Simulation summary

PBE+D3(BJ) gives HfSnS2Se2 in Pm a unit cell dimension a of 5.944 Å, a cell parameter along the b axis of 3.695 Å, a c-axis length of 6.506 Å, a calculated density of 6.037 g/cm3, an average distance from each atom to its closest neighbor of 2.589 Å and a β (conventional cell) of 91.42 °.

MACE-MPA-0 (machine-learned potential) predicts that BaMgOS in Cmcm has a lowest zone-center optical phonon frequency (negative if imaginary) of -35.33 cm^-1.

r²SCAN predicts that rhombohedral potassium metaniobate in R3m (remark: doubtful) has an average distance from each atom to its closest neighbor of 2.066 Å.

WC predicts that orthorhombic Ba2LaCu2TlO7 in Pmm2 (remark: doubtful: it includes the strain energy of another functional's geometry) has a ΔEf of -1.87 eV atom⁻¹.

PET-OMat-S (machine-learned potential) gives tetragonal barium metatitanate in P4mm (-1% biaxial strain in the (001) plane) a ΔE vs. the undeformed cell of 1.761 meV atom⁻¹ and an average in-plane stress (tensile positive) of -2.002 GPa.

GGA-PBE predicts that monoclinic tungsten niobium oxide (W3NbO8) in P2/m has an average of the 6 shortest interatomic distances from the W site of 2.028 Å.

GGA-PBE gives rock-salt indium mononitride (on the lattice of ScN) a bulk modulus K of 294 GPa. In the lab, unstrained InN (Fm-3m) shows a bulk modulus of 170 GPa.

r2SCAN+D4 predicts that an ultrathin sheet of HAlO2 (+2.4% uniaxial strain in its plane, at right angles to a shortest lattice vector) has a VBM depth below vacuum of 6.13 eV.

MACE-MPA-0 (machine-learned potential) gives sphalerite-type cadmium(II) selenide (+2% biaxial strain in the (001) plane) a V/N of 30.6 A^3/atom. In experiments on unstrained CdSe (P63mc), the volume is 28.05 Å³/atom (diffraction).

MACE-MPA-0 (machine-learned potential) predicts that cubic vanadium cobalt silicide (VCoSi) in F-43m (remark: without LO-TO splitting) has a highest-frequency Γ mode without LO–TO splitting of 333 cm^-1.

GGA-PBEsol predicts that NiZn in P4/mmm (on the lattice of PdZn) has a c13 of 52.29 GPa, a c33 of 83.67 GPa, a c44 of 58.40 GPa, a maximum spin magnetic moment on a single atom of 0.000 Bohr magnetons, a Poisson's ratio νH in the Hill approximation of 0.248 and an isotropic aggregate VP of 3.892 km/s.

LDA predicts that monoclinic tantalum vanadium oxide (TaVO5) in Pm has a unit cell dimension a of 3.738 Å, a cell parameter along the b axis of 3.598 Å, a c-axis length of 6.287 Å, a calculated density of 6.231 g/cm3, an average distance from each atom to its closest neighbor of 1.810 Å and a β (conventional cell) of 100.6 °.

MACE-MPA-0 (machine-learned potential) predicts that cubic Ni-Al compound Ni3Al7 in Im-3m (remark: without LO-TO splitting) has a highest-frequency Γ mode without LO–TO splitting of 360 cm^-1.

BLYP predicts that cubic rubidium hexachloroplumbate(IV) in Fm-3m has a bulk modulus K of 8 GPa.

r²SCAN gives orthorhombic Ta2NbSbO10 in Pmm2 a calculated band gap of 1.53 eV.

RPBE predicts that cubic Pt-Fe compound PtFe in Pm-3m (on the lattice of CoFe) has a net magnetic moment μ of 1.56 Bohr magnetons per atom. Experiment gives unstrained PtFe (P4/mmm) a saturation moment per atom of 1.7 μB (magnetization).

WC predicts that BiTaO4 in I41/a (remark: doubtful: it includes the strain energy of another functional's geometry) has a ΔEf of -2.29 eV atom⁻¹.

GGA-PBEsol gives orthorhombic hafnium zirconium ruthenium oxide (HfZrRu2O8) in C222 (remark: not the ground state) a net magnetic moment μ of 0.23 Bohr magnetons per atom.

PBE+U gives rhombohedral sodium lithium chromium fluoride (Na2Li3CrF8) in R-3m a maximum spin magnetic moment on a single atom of 2.910 Bohr magnetons.

PET-OMat-S (machine-learned potential) predicts that rhombohedral In3GaNAs3 in R3m has a lowest zone-center optical phonon frequency (negative if imaginary) of -46.62 cm^-1.

GGA-PBEsol predicts that tetragonal chromium niobium nitride (CrNbN2) in P4/mmm (+1.6% uniaxial strain along [001], other dimensions held) has a net magnetic moment μ of 0.58 Bohr magnetons per atom.

AM05 gives tetragonal manganese nickel oxide (MnNiO2) in I41/amd a net magnetic moment μ of 1.49 Bohr magnetons per atom.

WC gives tetragonal Ti2Mo2CN in I-4m2 a near-Fermi-level density of states (DOS, window half-width ≈ 0.2 eV) of 0.827 states/eV per atom.

GGA-PBEsol predicts that orthorhombic La-Bi compound LaBi2 in Cmce (+1% biaxial strain in the (010) plane) (remark: doubtful) has a near-Fermi-level density of states (DOS, window half-width ≈ 0.4 eV) of 0.451 states/eV per atom.